Computed values

HSEsol run on LiNiP2O7 (space group C2), +1.6% biaxial strain in the (100) plane finished: largest atomic spin magnetic moment = 0.973 μ_B
revPBE run on O4RuTa (space group P2_1/c) finished: largest atomic spin magnetic moment = 0.789 μ_B
DFT (PBEsol) run on BaFe2O6Sn (space group R3), lattice parameters set to BaFe2TiO6 values finished: largest atomic spin magnetic moment = 3.597 μ_B
DFT (PBEsol) run on MoO4Te (space group Cmmm) (remark: doubtful) finished: largest atomic spin magnetic moment = 1.646 μ_B
r2SCAN meta-GGA run on B2CaMnO6 (space group R-3) finished: largest atomic spin magnetic moment = 2.940 μ_B
HSE03 run on Co3O8Zn2 (space group P6_3mc) finished: largest atomic spin magnetic moment = 0.792 μ_B
PBE+U run on Ca3CrIr2O9 (space group Cmcm) finished: largest atomic spin magnetic moment = 2.860 μ_B
DFT (PBE) run on Mn2O6SnZr (space group R3) finished: largest atomic spin magnetic moment = 4.242 μ_B
PBE+U run on Ag2Ge2NiO6 (space group Fdd2) finished: largest atomic spin magnetic moment = 1.780 μ_B
PBE+U run on Cd2Cr3O8 (space group P-1) finished: largest atomic spin magnetic moment = 2.100 μ_B
HSE06 hybrid DFT run on NiNb2O6 (space group P-1) finished: largest atomic spin magnetic moment = 1.686 μ_B
rev-vdW-DF2 run on Cl4NiPb (space group C2/m), -4.5% equibiaxial strain in (100) finished: largest atomic spin magnetic moment = 1.433 μ_B, total energy per atom referenced to zero strain = 24.45 meV per atom, average in-plane stress (tensile positive) = -3.580 GPa
r2SCAN meta-GGA run on Br4NiSn, 2D sheet finished: largest atomic spin magnetic moment = 1.522 μ_B
r2SCAN meta-GGA run on FeNaO2 (space group C2/m), -2% equibiaxial strain in (001) finished: largest atomic spin magnetic moment = 4.045 μ_B [experiment: unstrained FeNaO2 (β, Pna21): ordered moment 4.2 μB (for Fe, 290 K)]
PBE+U run on CrTaO3F2 (space group Cmcm) finished: largest atomic spin magnetic moment = 2.900 μ_B
DFT-LDA run on ScBi2FeO6 (space group R3) (remark: not the ground state) finished: largest atomic spin magnetic moment = 4.079 μ_B
r2SCAN meta-GGA run on MnCoTi2O6 (space group R3) (remark: not the ground state) finished: largest atomic spin magnetic moment = 3.530 μ_B
DFT (PBEsol) run on 2H-BaMnO3 (space group P6_3/mmc), -2% equibiaxial strain in (10-10) (remark: not the ground state) finished: largest atomic spin magnetic moment = 2.215 μ_B, total energy per atom referenced to zero strain = 5.116 meV per atom, average in-plane stress (tensile positive) = 0.348 GPa [experiment: unstrained BaMnO3 (P63/mmc): ordered moment 1.31 μB (for Mn, 1.7 K, neutron powder diffraction)]
DFT-LDA run on KNaFeF4 (space group Fmm2) finished: largest atomic spin magnetic moment = 3.697 μ_B
LDA+U run on Li3SbNi2O6 (space group C2/m), C2/m order with 56% unlike pairs finished: largest atomic spin magnetic moment = 1.659 μ_B [experiment: Li3SbNi2O6 (C2/m): ordered moment 1.62 μB (for Ni, low-temperature neutron powder diffraction)]
PBE+U run on Ca3CoIrO6 (space group C2/c) finished: largest atomic spin magnetic moment = 2.640 μ_B
DFT (PBEsol) run on AsCeO4 (space group I4_1/a), lattice parameters set to SmAsO4 values finished: largest atomic spin magnetic moment = 0.878 μ_B
PW91 run on CdMnTe2 (space group Cm) finished: largest atomic spin magnetic moment = 4.087 μ_B
DFT (PBE) run on La3TiO6 (space group Pm) finished: largest atomic spin magnetic moment = 0.589 μ_B
DFT (PBE) run on BiMn2SbO6 (space group R3) finished: largest atomic spin magnetic moment = 3.741 μ_B
DFT (PBE) run on Hf9Mn3MoP (space group P6_3/mmc) finished: largest atomic spin magnetic moment = 1.110 μ_B
RPBE run on O7P2V (space group P2_1/c) finished: largest atomic spin magnetic moment = 1.014 μ_B
DFT (PBE) run on Co3Fe2GeY5 (space group Cmcm) finished: largest atomic spin magnetic moment = 1.570 μ_B
r2SCAN meta-GGA run on LiO5SiV (space group P2_1/m) finished: largest atomic spin magnetic moment = 0.000 μ_B
DFT (PBE) run on LaNbO7Ti2 (space group Cmcm), lattice parameters set to LaY2NbO7 values finished: largest atomic spin magnetic moment = 0.633 μ_B
HSE06 hybrid DFT run on Nd2NiO4 (space group I4/mmm), under 9 GPa pressure (remark: not the ground state) finished: largest atomic spin magnetic moment = 2.882 μ_B [experiment: Nd2NiO4 (low-temperature tetragonal (LTT) Ruddlesden-Popper, P42/ncm) at ambient pressure: ordered moment 3.2 μB (powder, for Nd, 1.5 K, earlier experiment)]
DFT-LDA run on O6RuSr2Ti (space group P4/mmm), +2.4% equibiaxial strain in (001) (remark: doubtful) finished: largest atomic spin magnetic moment = 0.020 μ_B